formula & symmetry & case & experiment & functional & result \\
\hline
TlCl & Pm$\bar{3}$m, no. 221 & on the r2SCAN+rVV10 structure & band gap 3.2 eV (cubic) & HSE06 with spin-orbit coupling & calculated band gap 2.21 eV \\
CeIn$_3$ & Pm$\bar{3}$m, no. 221 & - & formation enthalpy -47.88 kcal/mol (AuCu3 type, 298 K, DTA) & revPBE+D3 & formation energy -0.43 eV per atom \\
SmBiW$_2$O$_9$ & Pnma, no. 62 & - & a = 32.38, b = 5.664, c = 3.996 Å (293 K, diffraction, on the paper's own axes) & AM05 & lattice constant a 32.628 Å; lattice constant b 5.680 Å; lattice constant c 3.969 Å \\
Rb5Li6B11O22 & C2 & - & - & HSE06+D3 & lattice constant a 11.522 Å; lattice constant b 7.049 Å; lattice constant c 13.581 Å; cell angle β 106.68 degrees \\
YbCl$_2$ & Pbca, no. 61 & - & - & vdW-DF3-opt2 & calculated least direct gap 0.91 eV \\
Bi$_{12}$GeO$_{20}$ & I23, no. 197 & on the r2SCAN structure & optical gap 3.0 eV (absorption edge, approximate) & HISS & calculated band gap 4.15 eV \\
CuSe$_3$Br & Pmna, no. 53 & - & - & revTPSS & bulk modulus 16 GPa \\
Pd$_3$P$_2$S$_8$ & P$\bar{3}$m1, no. 164 & - & volume 22.54 Å³/atom (diffraction) & r2SCAN0 & volume 24.2 Å³ per atom \\
Ba2CuTeO6 & C2/m & - & - & r2SCAN & calculated least direct gap 1.18 eV \\
KOs2O6 & Fd-3m & - & - & PBE+D3 & formation energy -1.21 eV per atom \\
La$_2$O$_2$Te & I4/mmm, no. 139 & - & volume 22.26 Å³/atom (diffraction) & optB86b-vdW & volume 22.0 Å³ per atom \\
CsHoZnTe3 & Cmcm & - & - & HSE06 & formation energy -1.29 eV per atom \\
hawleyite (CdS) & - & - & CdS (wurtzite, P63mc): bulk modulus 62 GPa (298 K) & MS2 & bulk modulus 60 GPa \\
LaV$_2$Al$_{20}$ & Fd$\bar{3}$m, no. 227 & - & volume 16.99 Å³/atom (293 K, diffraction) & r2SCAN+D3 & volume 16.2 Å³ per atom \\
AlOCl & Pmmn, no. 59 & - & formation enthalpy -794.8 kJ/mol, or -2.746 eV/atom (powder, 298 K, solution calorimetry) & HSE06 & formation energy -2.49 eV per atom \\
tetragonal spinel LiZnNbO$_4$ & - & - & - & r2SCAN & formation energy -2.47 eV per atom \\